| formula | symmetry | case | functional | remark | result | experiment |
|---|---|---|---|---|---|---|
| Zr2Ag intermetallic | I4/mmm, tetragonal | - | rVV10 | - | cell parameter a 3.276 Å; c-axis length 12.186 Å | a = 3.246, c = 12.004 Å (MoSi2 type) |
| Tb4GaSbS9 | Aea2, orthorhombic | structure from r2SCAN relaxation | r²SCAN with independent particles and HSE06's gap, where absorption reaches 1 per μm | 4f levels left out | theoretical optical band gap 3.19 eV | band gap 2.44 eV (orthorhombic) |
| nickel orthoborate | Pnnm, orthorhombic | after r2SCAN+U structural relaxation | r²SCAN+U with independent particles and G0W0's gap, where absorption reaches 1 per μm | by direct transitions alone, 0.13 eV above the indirect gap | theoretical optical band gap 4.91 eV | - |
| ZnWO4 | P2/c | - | r²SCAN+D3 | - | bulk modulus K 167 GPa | bulk modulus 145 GPa (wolframite, powder, high-pressure x-ray diffraction) |
| fcc aluminum | - | - | r2SCAN | - | elastic constant C33 146 GPa; elastic constant C44 48.2 GPa; elastic constant C66 48.2 GPa | C44 28 GPa (fcc, single crystal, 300 K, literature measurements) |
| C14 YOs2 | P63/mmc, hexagonal | - | BLYP | - | cell parameter a 5.374 Å; c-axis length 9.049 Å | a = 5.307, c = 8.79 Å (hexagonal Laves C14, MgZn2-type, 300 K, powder XRD) |
| hexagonal Laves phase CaMg2 | - | - | MACE-MPA-0 (a learned potential that was trained on PBE), at its own relaxed structure and not DFT's | - | volume 28 Å^3/atom | volume 28.62 Å³/atom (diffraction) |
| rock-salt lithium chloride | Fm-3m, cubic | - | revPBE | - | sound velocity, longitudinal 5.06 km/s; speed of sound (shear) 2.95 km/s; θ_Debye 367 K | longitudinal speed of sound 5.256 km/s (rock salt, 295 K, Hill average of measured single-crystal constants, ultrasonic pulse), transverse speed of sound 3.052 km/s (rock salt, 295 K, Hill average of single-crystal constants, ultrasonic pulse), Debye temperature 422 K (calorimetric, low-temperature limit) |
| YSi2 | P6/mmm | - | LDA | - | cell parameter a 4.034 Å; c-axis length 3.861 Å | a = 3.85, c = 4.14 Å (AlB2 type) |
| olivine cadmium orthogermanate | - | - | HSEsol | - | theoretical min. direct gap 2.80 eV | - |
| cubic Laves phase GdIr2 | - | - | revPBE | - | volume 19 Å^3/atom | volume 17.93 Å³/atom (diffraction) |
| Na2In2SiS6 | Cc, monoclinic | - | vdW-DF-cx | - | formation energy -0.9 eV per atom | - |
| barium indium selenide (Ba2In2Se5) | Pbca, orthorhombic | geometry optimized at the r²SCAN+rVV10 level | LC-ωPBE | - | theoretical energy band gap 7.0 eV | - |
| perite (PbBiO2Cl) | - | - | HSE06 | - | theoretical min. direct gap 3.18 eV | optical gap 2.45 eV (at an unstated temperature, by diffuse reflectance, on a powder) |
| potassium triniobate | Cmcm, orthorhombic | - | B3LYP | - | maximum phonon frequency at Γ with the non-analytical term correction 1006 1/cm | - |
| Ta4AlC3 MAX phase | - | - | optB86b-vdW | - | rigidity modulus μ of the isotropic aggregate 155 GPa; E_iso 383 GPa; isotropic Poisson ratio ν 0.237; elastic constant C11 452 GPa; elastic constant C12 153 GPa; elastic constant C13 151 GPa | shear modulus 132 GPa (β, 413 MAX phase), Young's modulus 324 GPa (β, 413 MAX phase), Poisson's ratio 0.23 (β) |
| yttrium lithium fluoride | I41/a, tetragonal | - | r2SCAN | - | bulk modulus K 91 GPa | bulk modulus 81 GPa (Voigt average of ultrasonic elastic constants) |
| chalcopyrite AgFeSe2 | I-42d | - | r²SCANh | - | formation energy -0.4 eV per atom | - |
| Ti2InC MAX phase | - | - | PBE+D3 | - | volume 15 Å^3/atom | - |
| β-pyrochlore KOs2O6 | - | - | PBEsol | - | cell parameter a 10.092 Å | a = 10.101 Å (cubic beta-pyrochlore, X-ray diffraction) |
| rock-salt BaSe | Fm-3m | - | vdW-DF-cx | - | volume 35 Å^3/atom | volume 35.94 Å³/atom (diffraction) |
| cobalt gallate | Imma, orthorhombic | - | PBE | - | volume 11 Å^3/atom | - |
| YGa2 | P6/mmm | - | MS2 | - | volume 21 Å^3/atom | volume 21.10 Å³/atom (diffraction) |
| eskolaite (chromium(III) oxide) | - | - | vdW-DF-cx | - | bulk modulus K 217 GPa | bulk modulus 234 GPa (eskolaite, single crystal, 298 K, adiabatic) |
| skutterudite CeRu4Sb12 | - | - | LDA | - | volume 23 Å^3/atom | - |
| perovskite strontium germanate | - | - | SCAN | - | bulk modulus K 189 GPa | bulk modulus 194 GPa (powder X-ray diffraction in a diamond anvil cell) |
| lead(II) fluoride | Fm-3m, cubic | - | vdW-DF2 | without LO-TO splitting | maximum zone-center phonon frequency (no LO-TO splitting) 238 1/cm | highest zone-centre phonon 257 cm⁻¹ (300 K, Raman scattering) |
| strontium nitrate | Pa-3, cubic | - | HSE06 | of the electrons alone, at long wavelengths | real part of the refractive index 1.53; optical birefringence 0.000 | refractive index 1.59 (at 589 nm) |
| alpha-gallium trifluoride | - | structure from r2SCAN relaxation | DD-RSH-CAM with spin-orbit coupling | - | theoretical min. direct gap 12.12 eV | band gap 9.8 eV |
| Li2In2GeSe6 | Cc, monoclinic | geometry optimized at the r²SCAN+rVV10 level | PBEsol-1/2 | - | theoretical min. direct gap 2.10 eV | band gap 2.3 eV (powder) |
| EuMg2Sb2 | P-3m1 | - | r²SCAN+rVV10 | - | cell parameter a 4.684 Å; c-axis length 7.655 Å | a = 4.653, c = 7.667 Å (trigonal CaAl2Si2-type, single crystal, 6.6 K, single-crystal neutron diffraction) |
| rock-salt silver(I) chloride | Fm-3m, cubic | - | B3LYP | - | θ_Debye 144 K | Debye temperature 183 K (298 K, calorimetric, room temperature fit) |